Calculated properties

Task: estimate the r²SCAN result for ThAl4C4 (thorium aluminum carbide) in P-3m1, trigonal.
Answer: volume per atom 13.2 A^3/atom

Q: What does r2SCAN+rVV10 give for Ag2HgGeTeSe3 in P1?
A: The volume per atom is 26.6 A^3/atom.

Task: estimate the r²SCAN result for Y5Ge3C in P63/mcm, hexagonal.
Answer: volume per atom 22.6 A^3/atom

Task: estimate the r²SCAN result for LiRuSb in P4/nmm.
Answer: volume per atom 19.0 A^3/atom

Task: estimate the r2SCAN+rVV10 result for CdSnF6 (cadmium tin fluoride) in R-3, rhombohedral.
Answer: volume per atom 14.2 A^3/atom
Measurements on it find a volume of 15.06 Å³/atom (diffraction).

Q: What does r2SCAN+rVV10 give for Mg3Hg12FeS16 (magnesium mercury iron sulfide) in I-43m, cubic?
A: The volume per atom is 24.5 A^3/atom.

Q: What does r2SCAN+D4 give for WTeSe in C2/m, monoclinic?
A: The volume per atom is 24.1 A^3/atom.

Task: estimate the HSE06 result for Al2GeTe in I-42d, tetragonal.
Answer: volume per atom 26.8 A^3/atom

Q: What does r²SCAN give for Bi2FeAlO6 (bismuth iron aluminum oxide) in Pc, monoclinic?
A: The volume per atom is 12.6 A^3/atom.

Task: estimate the r²SCAN result for Y2Sr3Ge3O12 garnet.
Answer: volume per atom 14.1 A^3/atom

Task: estimate the HSE06 result for LaBiV2O8 in I-4m2.
Answer: volume per atom 14.7 A^3/atom

Task: estimate the HSE06 result for K4TeO5 in I4.
Answer: volume per atom 18.5 A^3/atom

Q: What does r²SCAN give for Y3Hf2N4 (yttrium hafnium nitride) in C2/m, monoclinic?
A: The volume per atom is 15.0 A^3/atom.

Q: What does HSE06 give for Al8Ga2AgNaS16 in I-4m2, tetragonal?
A: The volume per atom is 22.5 A^3/atom.

Q: What does r²SCAN give for Na2AgSb (sodium silver antimonide) in Cmcm, orthorhombic?
A: The volume per atom is 26.1 A^3/atom.
In the lab, it shows a volume of 26.50 Å³/atom (diffraction).

Task: estimate the r2SCAN+rVV10 result for ZrAsSe in C2/m, monoclinic.
Answer: volume per atom 20.3 A^3/atom